1. ScAgCuIn [F-43m]: DFT-r2SCAN cell parameter a 6.566 Å, volumetric mass density 7.771 g cm⁻³, mean nearest-neighbor separation 2.843 Å, min. Sc–1NN distance 2.843 Å, largest Sc–ligand distance in the first coordination shell 2.843 Å
2. Ga5Al3Sb4As4 [Amm2], -1.5% uniaxial strain along [100]: DFT-r2SCAN cell parameter a 4.119 Å, unit-cell edge length b 16.73 Å, cell length c 11.91 Å, volumetric mass density 4.924 g cm⁻³, mean nearest-neighbor separation 2.520 Å, min. Sb–1NN distance 2.606 Å
3. NaInI4 [I-4]: DFT-r2SCAN cell parameter a 7.399 Å, cell length c 10.94 Å, volumetric mass density 3.580 g cm⁻³, mean nearest-neighbor separation 2.804 Å
4. Ti4O [Pm-3m]: DFT-r2SCAN cell parameter a 4.147 Å, volumetric mass density 4.830 g cm⁻³, mean nearest-neighbor separation 2.245 Å, mean nearest-neighbour (NN) distance of oxygen for a coordination number of 6 2.074 Å
5. MgCdZn2S4 [P-42m], +1% biaxial strain in the (001) plane: DFT-HSE06 cell parameter a 5.631 Å, cell length c 5.574 Å, volumetric mass density 3.717 g cm⁻³, mean nearest-neighbor separation 2.404 Å, min. Cd–1NN distance 2.527 Å, largest Cd–ligand distance in the first coordination shell 2.527 Å
6. Cl6 Cs1 Na2 Rh1 [#148]: DFT-r2SCAN cell parameter a 6.673 Å, cell length c 24.10 Å, volumetric mass density 2.651 g cm⁻³, mean nearest-neighbor separation 2.555 Å, min. Rh–1NN distance 2.366 Å, largest Rh–ligand distance in the first coordination shell 2.366 Å
7. B1 In1 N1 P1 [#156], pressure: 2.5 GPa: DFT-HSE06 cell parameter a 3.327 Å, cell length c 5.641 Å, volumetric mass density 5.238 g cm⁻³, mean nearest-neighbor separation 1.808 Å, min. B–1NN distance 1.531 Å, largest B–ligand distance in the first coordination shell 1.531 Å
8. ordered ZnS$_{0.5}$Se$_{0.5}$ [#156]: DFT-r2SCAN cell parameter a 3.900 Å, cell length c 6.411 Å, volumetric mass density 4.753 g cm⁻³, mean nearest-neighbor separation 2.364 Å, min. S–1NN distance 2.333 Å, largest S–ligand distance in the first coordination shell 2.367 Å
9. Be7 Cd1 S5 Se3 [#156]: DFT-r2SCAN cell parameter a 3.590 Å, cell length c 23.87 Å, volumetric mass density 3.569 g cm⁻³, mean nearest-neighbor separation 2.161 Å
10. Cs1 I3 Zn1 [#36]: DFT-r2SCAN cell parameter a 8.471 Å, unit-cell edge length b 15.16 Å, cell length c 7.009 Å, volumetric mass density 4.273 g cm⁻³, mean nearest-neighbor separation 2.879 Å, min. Zn–1NN distance 2.583 Å
11. Bi1 Ga1 O4 [#65]: DFT-r2SCAN cell parameter a 6.555 Å, unit-cell edge length b 6.686 Å, cell length c 3.218 Å, volumetric mass density 8.071 g cm⁻³, mean nearest-neighbor separation 2.001 Å, min. Ga–1NN distance 1.970 Å
12. Cl4 K2 Pt1 [#123]: DFT-r2SCAN cell parameter a 7.020 Å, cell length c 4.127 Å, volumetric mass density 3.389 g cm⁻³, mean nearest-neighbor separation 2.577 Å; vs expt.: a = 6.981, c = 4.105 Å (single crystal, 120 K, X-ray diffraction), density 3.38 g/cm³ (tetragonal, 298 K)
13. C1 S14 [#166]: HSE06+D3 cell parameter a 11.05 Å, cell length c 11.88 Å, volumetric mass density 1.829 g cm⁻³, mean nearest-neighbor separation 1.939 Å, min. S–1NN distance 1.542 Å, largest S–ligand distance in the first coordination shell 2.038 Å; vs expt.: a = 10.668, c = 11.551 Å (diffraction)
14. In2 Se5 [#87]: DFT-r2SCAN cell parameter a 7.474 Å, cell length c 7.043 Å, volumetric mass density 5.272 g cm⁻³, mean nearest-neighbor separation 2.635 Å, mean nearest-neighbour (NN) distance of selenium for a coordination number of 3 2.650 Å
15. Cu4 K4 S3 Se1 [#44], biaxial ε$_∥$ = -1.2%, (010) plane: DFT-HSE06 cell parameter a 4.004 Å, unit-cell edge length b 19.23 Å, cell length c 6.944 Å, volumetric mass density 3.639 g cm⁻³, mean nearest-neighbor separation 2.630 Å, min. Cu–1NN distance 2.235 Å
16. Cu1 Fe1 Pd1 Pt1 [#22]: DFT-r2SCAN cell parameter a 5.587 Å, unit-cell edge length b 5.589 Å, cell length c 6.960 Å, volumetric mass density 12.86 g cm⁻³, mean nearest-neighbor separation 2.633 Å, mean nearest-neighbour (NN) distance of iron for a coordination number of 12 2.687 Å
17. β-KrF$_2$, pressure: 0.5 GPa: r2SCAN+rVV10 cell parameter a 4.446 Å, cell length c 5.666 Å, volumetric mass density 3.611 g cm⁻³, mean nearest-neighbor separation 1.898 Å, min. Kr–1NN distance 1.898 Å, largest Kr–ligand distance in the first coordination shell 1.898 Å; vs expt.: KrF2 (P42/mnm) at ambient pressure: a = 4.585, c = 5.827 Å (193 K); KrF2 (tetragonal) at ambient pressure: density 3.24 g/cm³ (298 K)
18. Ga3AlAs2Sb2 [Pmm2], -0.8% biaxial strain in the (100) plane: DFT-HSE06 cell parameter a 4.204 Å, unit-cell edge length b 4.153 Å, cell length c 11.73 Å, volumetric mass density 5.104 g cm⁻³, mean nearest-neighbor separation 2.523 Å, min. Al–1NN distance 2.494 Å
19. C4 Si1 Ta1 Zr2 [#156], biaxial ε$_∥$ = -1.5%, (11-20) plane: DFT-r2SCAN cell parameter a 3.381 Å, cell length c 11.22 Å, volumetric mass density 6.477 g cm⁻³, mean nearest-neighbor separation 2.022 Å, min. C–1NN distance 1.948 Å, largest C–ligand distance in the first coordination shell 2.174 Å
20. Nb1 Rh1 [#10]: DFT-r2SCAN cell parameter a 4.867 Å, unit-cell edge length b 2.839 Å, cell length c 7.034 Å, volumetric mass density 10.37 g cm⁻³, mean nearest-neighbor separation 2.739 Å, mean nearest-neighbour (NN) distance of rhodium for a coordination number of 12 2.809 Å
21. Hf1 S2 Se2 Sn1 [#8], [001] axis strained uniaxially by -3%: r2SCAN+D3(BJ) cell parameter a 13.66 Å, unit-cell edge length b 3.737 Å, cell length c 6.322 Å, volumetric mass density 5.942 g cm⁻³, mean nearest-neighbor separation 2.574 Å, min. Sn–1NN distance 2.604 Å
22. pyrochlore In$_2$Si$_2$O$_7$: DFT-r2SCAN cell parameter a 9.432 Å, volumetric mass density 6.299 g cm⁻³, mean nearest-neighbor separation 1.864 Å, mean nearest-neighbour (NN) distance of silicon for a coordination number of 6 1.797 Å; vs expt.: a = 9.413 Å (powder, X-ray diffraction); In2Si2O7 (C2/m): density 5112 kg/m³
23. C1 O2 [#136]: HSE06+D3 (remark: doubtful: two programs disagree under rVV10) cell parameter a 4.337 Å
24. Mg1 N2 Zr1 [#166], biaxial ε$_∥$ = -1%, (0001) plane: DFT-r2SCAN cell parameter a 3.180 Å, cell length c 15.42 Å, volumetric mass density 5.293 g cm⁻³, mean nearest-neighbor separation 2.227 Å, min. Zr–1NN distance 2.212 Å, largest Zr–ligand distance in the first coordination shell 2.212 Å
25. Br6 K1 Na1 Te1 [#149]: DFT-r2SCAN cell parameter a 7.363 Å, cell length c 7.019 Å, volumetric mass density 3.372 g cm⁻³, mean nearest-neighbor separation 2.816 Å, min. Br–1NN distance 2.729 Å, largest Br–ligand distance in the first coordination shell 3.307 Å
26. Ba1 I1 Pt1 Sr1 [#11]: DFT-r2SCAN cell parameter a 6.513 Å, unit-cell edge length b 4.632 Å, cell length c 9.518 Å, volumetric mass density 6.412 g cm⁻³, mean nearest-neighbor separation 3.209 Å, angle between the a and c axes of the conventional cell 99.43 deg
27. Hf1 N2 Ti1 Zr2 [#6]: DFT-r2SCAN cell parameter a 5.275 Å, unit-cell edge length b 3.224 Å, cell length c 5.286 Å, volumetric mass density 8.074 g cm⁻³, mean nearest-neighbor separation 2.175 Å, angle between the a and c axes of the conventional cell 92.01 deg
28. Ge1 Sb2 Se1 Te3 [#160]: r2SCAN+rVV10 cell parameter a 4.187 Å, cell length c 41.12 Å, volumetric mass density 6.207 g cm⁻³, mean nearest-neighbor separation 2.909 Å
29. La1 Lu1 O3 [#62]: DFT-HSE06 cell parameter a 6.010 Å, unit-cell edge length b 8.399 Å, cell length c 5.813 Å, volumetric mass density 8.191 g cm⁻³, mean nearest-neighbor separation 2.242 Å, mean nearest-neighbour (NN) distance of lutetium for a coordination number of 6 2.220 Å
30. S [#154]: HSE06+D3 cell parameter a 8.031 Å, cell length c 4.327 Å, volumetric mass density 1.983 g cm⁻³, mean nearest-neighbor separation 2.041 Å; vs expt.: S (rhombic α, Fddd): density 2.07 g/cm³ (293 K)
31. CdHgS2 [I-42d]: DFT-HSE06 cell parameter a 5.900 Å, cell length c 11.82 Å, volumetric mass density 6.086 g cm⁻³, mean nearest-neighbor separation 2.553 Å, mean nearest-neighbour (NN) distance of cadmium for a coordination number of 4 2.548 Å
32. SnPtS2Se2 [C2/m], -0.8% uniaxial strain along [001]: r2SCAN+D3(BJ) cell parameter a 13.35 Å, unit-cell edge length b 3.676 Å, cell length c 6.295 Å, volumetric mass density 6.402 g cm⁻³, mean nearest-neighbor separation 2.473 Å, min. S–1NN distance 2.413 Å